First-principles data

* LiRhS2 (P-3m1, No. 164), +4.5% shear deformation between [0001] and [1-100]: DFT-HSE06 calculated lowest direct band-gap energy E_dir 2.194 eV
* Cd3ZnS3Se (P3m1): DFT-HSE06 calculated lowest direct band-gap energy E_dir 1.776 eV
* KLi2F3 (Immm, No. 71), (010) biaxial strain, ε = -0.8%: GW (G0W0@HSE06) calculated lowest direct band-gap energy E_dir 11.88 eV
* Mg3BN3 (P63/mmc): DD-RSH-CAM calculated lowest direct band-gap energy E_dir 3.503 eV
* RbNaMg2As2 (P4mm, No. 99), cell parameters taken from KNaMg2As2: MN15 calculated lowest direct band-gap energy E_dir 2.958 eV
* LiInAs (P-3m1, No. 164), cell parameters taken from LiInP: DFT-r2SCAN calculated lowest direct band-gap energy E_dir 0.903 eV
* beta-Y2Si2O7: DSH calculated lowest direct band-gap energy E_dir 8.550 eV
* Rb2AuF (R-3m): DFT-PBEsol calculated lowest direct band-gap energy E_dir 2.526 eV
* AlInGa2As3Sb (Amm2), +4.5% biaxial strain in the (001) plane, other dimensions held: HISS+SOC calculated lowest direct band-gap energy E_dir 0.266 eV, strain energy Es 46.59 meV atom⁻¹, half-trace of the in-plane stress tensor (compression negative) 6.028 GPa
* AgBC4N4 (P-43m, No. 215): DFT-HSE06 calculated lowest direct band-gap energy E_dir 6.087 eV
* Pb3Ga2O6 (I4/mmm, No. 139): GW (G0W0@r²SCAN) calculated lowest direct band-gap energy E_dir 2.227 eV
* GaAl2N3 (Immm, No. 71): DFT-HSE06 calculated lowest direct band-gap energy E_dir 4.276 eV; vs observed: GaAl2N3 (alloy, P63mc): band gap = 4.87 eV (film, optical transmittance and reflectance)
* Cs2RbInI4 (P2/m, No. 10): DFT-HSE06 calculated lowest direct band-gap energy E_dir 3.785 eV
* Li2PtO2 (Immm), on the lattice of Li2NiO2: DFT-HSE06 calculated lowest direct band-gap energy E_dir 3.052 eV
* BeO (P42/mnm): DFT-HSE06 calculated lowest direct band-gap energy E_dir 9.232 eV; vs observed: BeO (wurtzite, P63mc): band gap = 10.6 eV
* Ba3SrTa2O9 (P-3m1, No. 164), (10-10) biaxial strain, ε = +1.2%: DFT-PBEsol calculated lowest direct band-gap energy E_dir 3.527 eV
* cinnabar (HgS) (P3221, No. 154), (0001) biaxial strain, ε = +2%: DFT (LDA) calculated lowest direct band-gap energy E_dir 1.413 eV; vs observed: unstrained HgS (P3121): band gap = 2.1 eV (red form)
* CsAgSnCl6 (P312, No. 149), +2.25% shear deformation between [11-20] and [1-100]: r²SCAN0 calculated lowest direct band-gap energy E_dir 4.358 eV
* Mg2ZnO3 (C2/c): r²SCAN+D4 calculated lowest direct band-gap energy E_dir 3.701 eV
* B4P3Sb (Amm2), -0.75% uniaxial strain along [001]: HSEsol calculated lowest direct band-gap energy E_dir 1.135 eV
* GaAs: DFT-PBEsol calculated lowest direct band-gap energy E_dir 0.415 eV; vs observed: band gap = 1.43 eV (sphalerite, at Γ)
* ordered Ba0.5Ca0.5As (P-6m2, No. 187), +1% [1-100] uniaxial strain: DFT-HSE06 calculated lowest direct band-gap energy E_dir 1.129 eV, strain energy Es 0.598 meV atom⁻¹, σ_uniaxial (tensile > 0) 0.613 GPa
* Cs2RbTlF4 (P2/m, No. 10): DFT-HSE06 calculated lowest direct band-gap energy E_dir 5.597 eV
* YAuO2 (R-3m): DFT-HSE06 calculated lowest direct band-gap energy E_dir 3.669 eV